DFT results

formula & space group & case & functional & remark & magnetic moment per atom [μ_B/atom] & experiment \\
\hline
rhombohedral diiron trioxide & R$\bar{3}$c, No. 167 & +3% (0001) biaxial strain & PBEsol & - & 0.40 & unstrained Fe2O3 (γ (maghemite)): saturation moment per atom = 0.478 μB \\
orthorhombic TiRu$_{2}$IrO$_{8}$ & Pmmm, No. 47 & - & PBE & - & 0.01 & - \\
orthorhombic Mn$_{2}$SnS$_{4}$ & Cmmm, No. 65 & -1.2% (001) biaxial strain & WC & - & 0.00 & - \\
hexagonal HfMn$_{6}$Ga$_{6}$ & P6/mmm, No. 191 & in the HfMn$_{6}$Sn$_{6}$ lattice & PBEsol & - & 1.15 & - \\
beta-FeB & Pnma & -2.25% biaxial strain in the (001) plane, other dimensions held & PBE & - & 0.57 & unstrained FeB (FeB type, Pnma): saturation moment per atom = 0.56 μB (bulk magnetic measurements) \\
GeCrTe$_{3}$ & - & nanosheet & HSE06 & - & 0.60 & - \\
rhombohedral BiFe$_{2}$AlO$_{6}$ & R3, No. 146 & -1.6% (0001) biaxial strain & PBE & - & 0.00 & - \\
monoclinic CaLaV$_{2}$O$_{6}$ & P2$_{1}$, No. 4 & - & PBE+U & - & 0.04 & - \\
cubic Ag$_{2}$CoPb & Fm$\bar{3}$m, No. 225 & - & PBEsol & not the ground state & 0.42 & - \\
trigonal PbVCSn & P3m1, No. 156 & in the PbSiCSn lattice & PBEsol & - & 0.38 & - \\
VSSe & P63mc & - & r²SCAN & - & 0.31 & - \\
NiHgF3 & Pm-3m & spins ferromagnetic & BLYP+U & - & 0.41 & - \\
orthorhombic Ta$_{2}$HfTiO$_{8}$ & Immm, No. 71 & - & PBEsol & - & 0.10 & - \\
orthorhombic LiCa$_{2}$Co$_{3}$O$_{6}$ & Fmmm, No. 69 & - & r²SCAN & - & 0.00 & - \\
Fe6PtPd5 & P4/mmm & - & r²SCAN & - & 1.74 & - \\
Fe2PtNi & Pmmm & +1.6% biaxial strain in the (010) plane & LDA & - & 1.56 & - \\
rutile MoO2 & P42/mnm & started as P21/c & PBE & - & 0.67 & - \\
tetragonal Sn$_{2}$CoZnS$_{4}$ & P4/mmm, No. 123 & in the Pb$_{2}$CoZnS$_{4}$ lattice & optB86b-vdW & doubtful & 0.21 & - \\
tetragonal Ca$_{2}$TiRuO$_{6}$ & I4/m, No. 87 & in the Sr$_{2}$TiRuO$_{6}$ lattice & HSE06 & - & 0.20 & - \\
tetragonal CoGa$_{2}$Te$_{4}$ & P$\bar{4}$2m, No. 111 & - & PBE & - & 0.00 & - \\
monoclinic MgMnSe$_{2}$ & Cm, No. 8 & - & PBE & - & 1.25 & - \\
MnPtGa & P63/mmc & -2.4% biaxial strain in the (0001) plane & TPSS & - & 1.09 & MnPtGa (P63/mmc): net moment = 1.1 μB/atom (saturated by a field of about 0.5 T along c, from 2 to 50 K, by magnetometry, on a single crystal) \\
tetragonal GdFe$_{4}$Al$_{8}$ & I4/mmm, No. 139 & -2.4% (001) biaxial strain & PBE+U & - & 0.93 & - \\
L10 iron platinum & - & - & MS2 & - & 1.70 & net moment = 1.7 μB/atom \\
WVS2Se2 & P-6m2 & on the lattice of WMoS2Se2 & PBE & - & 0.15 & - \\
orthorhombic Ru$_{7}$Co & Pmmm, No. 47 & (001) biaxial strain, ε$_{∥}$ = +2.4%, ε$_{⊥}$ = 0 & PBE & - & 0.18 & - \\
Mo3ReS8 & P-6m2 & +3% biaxial strain in the (0001) plane & PBE+D3(BJ) & - & 0.04 & - \\
rhombohedral LiMn$_{8}$O$_{13}$ & R$\bar{3}$, No. 148 & - & r²SCAN & - & 1.41 & - \\
NiFe & P-6m2 & -2.4% uniaxial strain along [1-100], other dimensions held & LDA & - & 1.41 & unstrained Fe0.5Ni0.5 (alloy, Fm-3m): saturation moment per atom = 1.56 μB (single crystal, 300 K, disordered, volume magnetization) \\
monoclinic Co$_{3}$Pd & C2/m, No. 12 & in the Co$_{3}$Cu lattice & PBEsol & - & 1.34 & - \\
orthorhombic CuTaRuCo$_{5}$ & Pmm2, No. 25 & - & PBEsol & - & 0.84 & - \\
spinel cobaltosic oxide & - & pressurized to 1.5 GPa & PBE & - & 0.00 & - \\